Computed values

Task: estimate the r2SCAN result for Hf2VCo5B2 in P4/mbm.
Answer: volume 11.4 Å³/atom

Q: What does r2SCAN give for Ta3VOs2Ge3 in Ima2?
A: The volume is 15.3 Å³/atom.

Q: What does r2SCAN give for W2CoNiSi2 in #63?
A: The volume is 12.0 Å³/atom.

Q: What does r2SCAN+U give for Na2Ca3V2F12 in #8?
A: The volume is 13.8 Å³/atom.

Task: estimate the r2SCAN result for Na2CuAuBr6 in #1.
Answer: volume 28.4 Å³/atom

Task: estimate the r2SCAN result for Pr2Tc3O9 in #165.
Answer: volume 12.8 Å³/atom

Q: What does r2SCAN+rVV10 give for MgCdS2 in #122?
A: The volume is 23.7 Å³/atom.

Task: estimate the r2SCAN result for LiNi2F5 in I41/amd.
Answer: volume 12.4 Å³/atom

Q: What does r2SCAN+rVV10 give for MgCN2 in #166?
A: The volume is 10.8 Å³/atom.

Q: What does PBE give for TaV2 Laves phase in #227?
A: The volume is 15.1 Å³/atom.
When TaV2 (Fd-3m) is measured, the volume is 15.29 Å³/atom (diffraction).

Task: estimate the r2SCAN+U result for MgFeMo2O8 in #12.
Answer: volume 13.4 Å³/atom

Task: estimate the r2SCAN result for Li3SCl in #161.
Answer: volume 17.6 Å³/atom